compound	symmetry	system	method	remark	result	measured
K3MgCoBiO6	C2	-	DFT-r2SCAN	-	maximum local spin moment 2.671 Bohr magnetons	-
zinc rhodium fluoride ZnRhF6	#148	biaxial ε∥ = +2.4%, (0001) plane	DFT-r2SCAN	-	maximum local spin moment 0.642 Bohr magnetons; strain energy per atom 1.703 meV per atom; average in-plane stress (tensile positive) 0.884 GPa	-
Mn7S3Te4	#44	-	DFT-HSE06	not the ground state	maximum local spin moment 4.670 Bohr magnetons	-
cobalt hexafluorozirconate	#148	-	HISS	-	maximum local spin moment 2.766 Bohr magnetons	-
intermetallic Ni2Ag3	#166	-	PBEsol+SOC	doubtful	maximum local spin moment 0.249 Bohr magnetons	-
vanadium tin platinum sulfide V2SnPtS8	#156	-	HLE17	-	maximum local spin moment 1.799 Bohr magnetons	-
Ba2MnTeO6	#225	-	vdW-DF2	not the ground state	maximum local spin moment 4.237 Bohr magnetons	ordered moment 4.34 μB (for Mn, 2.1 K, neutron powder diffraction)
intermetallic ErPdBi	#216	-	HSE03	-	maximum local spin moment 3.023 Bohr magnetons	-
intermetallic ScMnNiPt	#216	-	DFT-PBEsol	-	maximum local spin moment 3.818 Bohr magnetons	-
gadolinium rubidium sodium sulfide Gd3RbNa2S6	#12	-	B3PW91	-	maximum local spin moment 6.851 Bohr magnetons	-
GdSiO	C2/m	-	DFT-HSE06	-	maximum local spin moment 6.934 Bohr magnetons	-
copper(II) selenite	#11	with the lattice vectors of AgSeO3	HISS	-	maximum local spin moment 0.763 Bohr magnetons	unstrained CuSeO3 (monoclinic, P21/c): ordered moment 0.46 μB (for Cu, 1.5 K, neutron diffraction)
manganese metasilicate	#148	-	PBEsol+SOC	-	maximum local spin moment 4.358 Bohr magnetons; maximum magnitude of the site-projected orbital moment 0.001 Bohr magnetons	-
Ni2SnO4	Fd-3m	-	DFT-PBEsol	not the ground state	maximum local spin moment 1.541 Bohr magnetons; Poisson's ratio (Hill) 0.382; longitudinal wave velocity of the polycrystalline aggregate 6.183 km s⁻¹; transverse acoustic velocity vT in polycrystalline form 2.705 km s⁻¹; θD from the mean sound velocity 409.6 K	-
calcium manganese iodide Ca2MnI6	#162	-	HLE17	-	maximum local spin moment 4.563 Bohr magnetons	-
silver nickel vanadium sulfide AgNi2VS4	#111	+2.4% strain along the [110] axis, no transverse cell relaxation	DFT-HSE06	-	maximum local spin moment 0.968 Bohr magnetons; strain energy per atom 2.363 meV per atom; σ (uniaxial, tension positive) 1.405 GPa	-
HgMn4S2Te3	R3m	-	MS0	not the ground state	maximum local spin moment 4.555 Bohr magnetons	-
brannerite-type MnV2O6	C2/m	-	DFT-PBEsol	-	maximum local spin moment 3.855 Bohr magnetons	-
nickel germanate	#227	biaxial ε∥ = -2%, (001) plane	DFT-PBEsol	-	maximum local spin moment 1.557 Bohr magnetons; strain energy per atom 7.697 meV per atom; average in-plane stress (tensile positive) -6.436 GPa	unstrained Ni2GeO4 (cubic, Fd-3m): ordered moment 2.2 μB (for Ni, 4.2 K)
scandium manganese niobium oxide Sc2MnNbO7	#8	-	HISS	-	maximum local spin moment 3.354 Bohr magnetons	-
Cu2MoBr6	R-3	-1.2% biaxial strain in the (0001) plane	HSEsol	-	maximum local spin moment 1.715 Bohr magnetons	-
manganese zinc telluride MnZn3Te4	#111	-	DFT-HSE06	-	maximum local spin moment 4.611 Bohr magnetons	-
iron(III) tantalate	#119	-	PBEsol+U	-	maximum local spin moment 4.195 Bohr magnetons	FeTaO4 (P42/mnm): ordered moment 2.96 μB (for Fe, 77 K)
sodium ruthenium fluoride NaRuF6	#148	-	DFT-HSE06	doubtful: it relaxed to a cell whose proportions differ from the given one's by over 8%	maximum local spin moment 1.895 Bohr magnetons	-